crystal  symmetry  case  functional  remark  result  measured
rhombohedral GeS(112̄0)  No. 160  thickness t = 5.6 Å  GLLB-SC  -  theoretical minimum direct band gap 1.306 eV  bulk GeS (Pnma): smallest direct gap 1.6 eV (single crystal, room-temperature absorption)
orthorhombic ZrHfLa₂O₇  No. 74  -  DFT (r2SCAN)  -  bulk elastic modulus 173 GPa  -
trigonal AlInPAs  No. 156  -  DFT-LDA  -  theoretical minimum direct band gap 0.430 eV  -
tetragonal AlKF₄(100)  No. 119  thickness t = 7.3 Å  PBE+D3(BJ)  -  EA 2.4 eV  -
alpha-ZrSi(010)  No. 62  thickness t = 7.5 Å  DFT (PBE)  -  work function Φ 3.7 eV  -
hexagonal Ge₃C  No. 187  -  DFT (PBEsol)  -  N(E) within ~0.2 eV of EF 0.239 states/eV per atom; isotropic shear modulus μ (Hill approximation) 40.40 GPa; Young's modulus E in the Hill approximation 105.4 GPa; C11 127.3 GPa; C12 78.60 GPa; C13 41.87 GPa  -
AlN(101̄0)  -  thickness t = 5.4 Å  HSE06@PBE  -  E_vac − E_VBM 6.6 eV  AlN (P63mc): ionisation energy 9.5 eV (air-exposed epitaxial film, unchanged after sputter and anneal, synchrotron ARUPS)
zinc-blende SnGe(110)  -  8.6 Å thick hydrogen-passivated film  DFT (PBE)  -  E_surf with the bulk solid and H₂ molecules as reference states 0.330 J/m²  -
HfTiN  Cmmm  neutral N vacancy (next to 4 Hf and 2 Ti), 24-atom cell  WC  -  N(E) within ~0.4 eV of EF 0.571 states/eV per atom  -
wurtzite HgSe(112̄0)  -  thickness t = 8.7 Å  DFT (PBEsol)  -  mean nearest-neighbor separation 2.591 Å; extent of the slab's atomic coordinates along the surface normal 6.918 Å; shortest interatomic distance d_min 2.591 Å  -
trigonal Zn₃CdMg₂O₆  No. 156  P substitutional on O (PO) (site 5 of 6), 1 in every 18 substituted  DFT (PBEsol)  doubtful: the moment doesn't fit the electron count, so bands are partly filled on this k-mesh  total spin magnetic moment of the cell 1.105 μB; maximum site-projected spin moment 0.287 μB  -
2H-MoS₂  -  Nb substitutional on Mo (NbMo), +1.5% (0001) epitaxial strain, dopant fraction 1/8  PET-OMat-S+D3(BJ) (machine-learned potential)  -  ΔE_sub -0.5 eV  -
FeB-type TiSi(001)  No. 62  thickness t = 9.9 Å  PET-OMat-S (machine-learned potential)  -  surface formation energy 2.3 J/m²  -
MgGaN  P4/nmm  -  SevenNet-l3i5 (machine-learned potential)  -  isotropic shear modulus μ (Hill approximation) 32.44 GPa; Young's modulus E in the Hill approximation 84.64 GPa; C11 143.6 GPa; C12 27.40 GPa; C13 52.81 GPa; C33 99.19 GPa  -
SnGe2  P3m1  In substituting for Ge (next to 4 Ge), 1 in 16  DFT (r2SCAN)  -  ΔE_sub 0.1 eV  -
monoclinic GeSiN₂O(100)  No. 4  thickness t = 9.7 Å  PBE0@PBE  -  theoretical electronic band gap 5.0 eV  -
orthorhombic Ga₂In₃P₃As₂(010)  No. 44  thickness t = 4.0 Å  DFT-LDA  -  E_vac − E_VBM 5.3 eV  -
stannite ZnCu₂GeSe₄  No. 121  Mn substitutional on Cu (MnCu), 1 in every 8 substituted  PET-OMat-S (machine-learned potential)  -  ΔE_sub 0.1 eV  -
clinopyroxene MgGeO3  C2/c  (001) surface, 5.1 Å film  DFT (PBE)  -  E_vac − E_VBM 6.4 eV  -
2H-WSSe  P63mc  sheet, 1 layer  r2SCAN+rVV10  -  CBM effective mass 0.33 m₀  -
wurtzite SiGe(101̄0)  No. 186  6.8 Å thick hydrogen-passivated film  DFT (r2SCAN)  -  EA 3.4 eV  -
rhombohedral Ti₂N₂ClBr  No. 160  freestanding sheet, 1-layer-thick film  revPBE  -  theoretical minimum direct band gap 1.477 eV  -
orthorhombic BaCl2  Pnma  (001) surface, 4.7 Å film  LAK  doubtful: it includes the strain energy of another functional's geometry  surface formation energy 0.3 J/m²  -
rock-salt BaTe  Fm-3m  (110) surface, 12.3 Å film  DFT (PBEsol)  -  EA 2.7 eV  BaTe (cubic, Fm-3m): electron affinity 1.43 eV (298 K)